Calculated properties

C2H6Hg (P21/c), at 1 GPa by HSE06+D3 -> average volume per atom 10.2 Å3/atom
hexagonal CuCrO2 (cuprous chromite) (P63/mmc), 90° spin spiral by LDA+U -> calculated band-gap energy 1.88 eV; vs lab value: CuCrO2 (R-3m): band gap = 3.2 eV
rhombohedral TaLaMg2O6 (R-3) by HSE06 -> average volume per atom 12.8 Å3/atom
monoclinic CuVTe2 (P21/m), AFM ↑↓↑↓ by r2SCAN -> net magnetization 0.00 μ_B/atom
monoclinic Ge2H2Cl4 (P21/c) by HSE06+D3(BJ) -> average volume per atom 23.4 Å3/atom
monoclinic C10H10Br4N2Pt (C2/m) by HSE06+D3(BJ) (remark: doubtful) -> hole effective mass (harmonic mean over directions) 2.861 m0
tetragonal Ni2Pt3Fe2 (I4mm) by HSE06 -> calculated band-gap energy 0.00 eV
cubic Cu7ScO12 (Im-3), +3% biaxial (110) strain at constant perpendicular cell length by optPBE-vdW -> electronic density of states near the Fermi level (within about 0.4 eV) 0.476 states/eV per atom
KBa2O6I (R-3), +0.8% uniaxial strain along [11-20] by HSE12s (remark: doubtful: the cells may differ in a second way, such as a distortion that only some of them made, so their differences needn't come from the stated change) -> calculated Eg^dir 5.521 eV
tetragonal Ru8Co (I4/mmm) by HISS -> electronic density of states near the Fermi level (within about 0.2 eV) 0.789 states/eV per atom
tetragonal Cu2RhTi (I4/mmm), [100] axis strained uniaxially by -3% by LDA (VWN) -> electronic density of states near the Fermi level (within about 0.2 eV) 0.413 states/eV per atom, mean magnitude of the group velocity on the Fermi surface 3.804 10⁵ m/s
orthorhombic AgLi2NaI4 (Aem2) by r2SCAN+D3(BJ)-ATM -> formation energy -1.28 eV per atom
ZrS2 (Pca21) by PBEsol (remark: without LO-TO splitting) -> top zone-centre optical mode 377 1/cm; vs lab value: ZrS2 (1T trigonal (phase I), P-3m1): highest zone-centre phonon = 332.7 cm⁻¹ (powder, Raman scattering)
RuCo3GeSi3 (R3), -3% biaxial strain in the (0001) plane by PBEsol -> net magnetization 0.10 μ_B/atom
triclinic AlZnMg2 (P1) by LDA (remark: doubtful: it includes the strain energy of another functional's geometry) -> formation energy -0.01 eV per atom
monoclinic CdPb4S2Te3 (Cm) by HSE06 -> calculated Eg^dir 1.177 eV
rhombohedral perovskite AlBiO3, (10-10) in-plane biaxial strain of +1% by r2SCAN -> me* 0.37 m0
CdI2-type nickel dioxide by rev-vdW-DF2 -> shear modulus (VRH average) 45.28 GPa, Young's modulus (Voigt–Reuss–Hill average) 112.7 GPa, elastic stiffness coefficient c11 342.9 GPa, elastic stiffness coefficient c12 84.75 GPa, elastic stiffness coefficient c13 21.71 GPa
monoclinic AsSe (arsenic monoselenide) (P21/c), +2% uniaxial deformation along [010], cell otherwise fixed by rev-vdW-DF2 -> me* 0.54 m0
ZrV2WN2 (I-4m2) by HSE12s (remark: doubtful: it includes the strain energy of another functional's geometry) -> total energy with respect to the P4mm-ordered phase -99.17 meV per atom
orthorhombic SnLi2Te3 (Imm2) by vdW-DF-C09 -> formation energy -0.53 eV per atom
trigonal Pt4TiS3Se7 (P3m1) by GFN1-xTB (tight binding) (remark: doubtful: it relaxed to a cell whose proportions differ from the given one's by over 8%) -> lowest zone-center optical phonon frequency (negative if imaginary) -152.0 1/cm
NiRhPdGa (F-43m), -2% biaxial strain in the (001) plane by PBEsol -> net magnetization 0.20 μ_B/atom
tetragonal CoLaAs (I41md) by r2SCAN (remark: doubtful: a missing or small moment may come from starting with too little spin, or none) -> formation energy -0.87 eV per atom